Simulation summary

| Compound | Space group | System | Method | Remark | Result | experiment |
|---|---|---|---|---|---|---|
| orthorhombic GaAlPSb | Pmm2 | +3% biaxial strain in the (010) plane | DFT-r2SCAN | - | atomic volume 26 Å^3/atom | - |
| rhombohedral CdGa4Sb4Se | R3m | - | DFT-HSE06 | - | enthalpy of formation -0.3 eV atom⁻¹ | - |
| trigonal Cr2S3Se | P3m1 | at 6 GPa | r2SCAN+D3(BJ) | - | cell parameter a 3.033 Å; c lattice constant 11.50 Å; ρ_calc 5.059 g/cm^3; ⟨d_NN⟩ 2.279 Å; min. Cr–1NN distance 2.252 Å; maximum first-shell bond length around chromium 2.374 Å | - |
| rhombohedral Zr3SeS5 | R3 | -1% biaxial strain in the (0001) plane | PET-OMAD-S+D3(BJ) (machine-learned potential) | - | strain energy per atom 1.974 meV atom⁻¹; mean in-plane stress σ_∥ (positive = tensile) -1.555 GPa | - |
| tetragonal Zr2PdSb3 | P-4m2 | - | DFT-PBEsol | - | atomic volume 22 Å^3/atom | - |
| tetragonal HfTi3Mo2Pt2 | I4mm | - | DFT-HSE06 | without LO-TO splitting | ω_max(Γ) 306 cm⁻¹ | - |
| orthorhombic lanthanum tungsten nitride | Pmc2_1 | - | DD-r2SCANH | - | calculated band gap 1.2 eV | LaWN3 (R3c): band gap 1.2 eV (powder) |
| cubic SrCaPtZn | F-43m | - | DFT-PBEsol | - | atomic volume 23 Å^3/atom | - |
| Fe2Co4AlGaC2 | I4/mmm | - | mBEEF | doubtful: it includes the strain energy of another functional's geometry | enthalpy of formation -0.1 eV atom⁻¹ | - |
| rhombohedral ZrSn2S3Se3 | R3 | - | r2SCAN+D3(BJ) | - | ρ_calc 4.898 g/cm^3; ⟨d_NN⟩ 2.587 Å; cell parameter a 6.508 Å; c lattice constant 18.35 Å; mean bond length between the Zr site and its 3 nearest neighbours 2.517 Å | - |
| Na3GaP2O8 | C2/m | - | M08-SO | - | calculated band gap 9.2 eV | - |
| Cu2ZnSnS4 | I-42m | +1.5% uniaxial strain along [100] | DFT-HSE06 | - | atomic volume 20 Å^3/atom | unstrained Cu2ZnSnS4 (I-4): volume 20.02 Å³/atom (293 K, diffraction) |
| cubic Zn2FeH6 | Fm-3m | - | DFT-PBEsol | doubtful | directional harmonic mean hole mass ⟨1/m_h*⟩⁻¹ 4.621 m_e | - |
| rhombohedral cesium metaniobate | R3m | - | MACE-MPA-0 (machine-learned potential) | - | enthalpy of formation -2.4 eV atom⁻¹ | - |
| BaRa2PbF8 | P4/mmm | - | DFT-PBEsol | - | ε(0) 18 | - |
| half-Heusler MgPtSb | F-43m | - | DFT-r2SCAN | - | lowest q = 0 optical phonon frequency ν_opt (minus sign if imaginary) 134.2 cm⁻¹ | - |
| TiMoN | P31m | - | PET-OMat-S (machine-learned potential) | without LO-TO splitting | ω_max(Γ) 591 cm⁻¹ | - |
| orthorhombic BaLaSi2 | Cmcm | - | r2SCAN+D3(BJ) | - | enthalpy of formation -0.7 eV atom⁻¹ | - |
| hexagonal NbAgRu | P6_3/mmc | - | DFT-HSE06 | - | calculated band gap 0.0 eV | - |
| AgInRuH6 | P312 | - | DFT-PBEsol | - | ρ_calc 6.200 g/cm^3; ⟨d_NN⟩ 1.787 Å; cell parameter a 4.665 Å; c lattice constant 4.687 Å; mean bond length between the Ag site and its 6 nearest neighbours 1.981 Å | - |
| orthorhombic HfPdGeSi | Pmn2_1 | - | DFT-r2SCAN | - | DOS within ~0.2 eV of E_F 0.356 states/eV per atom; G_VRH 45.73 GPa; Hill-averaged Young's modulus 122.8 GPa; isotropic Poisson ratio (VRH) 0.343; aggregate compressional wave velocity V_P 4.556 km s⁻¹; polycrystalline transverse sound velocity 2.226 km s⁻¹ | - |
| rhombohedral LiAuH2 | R-3m | -2% uniaxial strain along [11-20] | PBEsol+D3 | - | lowest q = 0 optical phonon frequency ν_opt (minus sign if imaginary) 266.6 cm⁻¹ | - |
| tetragonal KLi2SbS4 | I-42m | - | PET-OMat-S (machine-learned potential) | - | K_0 24 GPa | - |
| hexagonal Mo5WH6 | P-62m | - | r2SCAN+SOC | - | enthalpy of formation 0.0 eV atom⁻¹ | - |